Computed values

Crystal & Space group & Functional & Result & lab value \\
\hline
Pd$_3$AgGa$_2$ & P4/mmm & r2SCAN meta-GGA & small-sphere absorption in water over the 400–700 nm range 27 μm²/μm³; small-sphere absorption in water over the 700–1350 nm range 5.5 μm²/μm³ & - \\
RbAg$_2$Be$_2$F$_7$ & R32 & r2SCAN meta-GGA & d$_{NN}$(Be–F) 1.53 Å; d$_{NN}$(Ag–F) 2.46 Å; d$_{NN}$(Rb–F) 2.77 Å & - \\
K3La3ZrS8 & R-3m & r2SCAN+rVV10 shifted to the HSE06 gap & index of refraction at 589 nm for light polarized perpendicular to the c-axis 2.40; refractive index n$_c$ at 589 nm 2.18 & - \\
C5H6N6 & P2/c & r2SCAN+rVV10 & volume per atom 9 Å³ per atom & volume 9.91 Å³/atom (153 K, diffraction) \\